DFT results

According to revPBE, rhombohedral TiBiSc2O6 in #146 (same cell size and shape as TiBiFe2O6) has a net magnetic moment of 0.07 μB per atom. At the rSCAN level, rhombohedral Ru3WO8 in #148 shows a calculated band gap of 0.00 eV. At the GGA-PBEsol level, tetragonal MnFePdNi9 in #99 shows a volume of 11.0 Å³ per atom. According to SevenNet-0 (machine-learned potential), tetragonal MnO in #119 ((001) in-plane biaxial strain of +1.5%) (remark: doubtful: it relaxed to a cell whose proportions differ from the given one's by over 8%) has a volume of 14.3 Å³ per atom. Measurements on unstrained MnO (Fm-3m) find a volume of 10.99 Å³/atom (diffraction).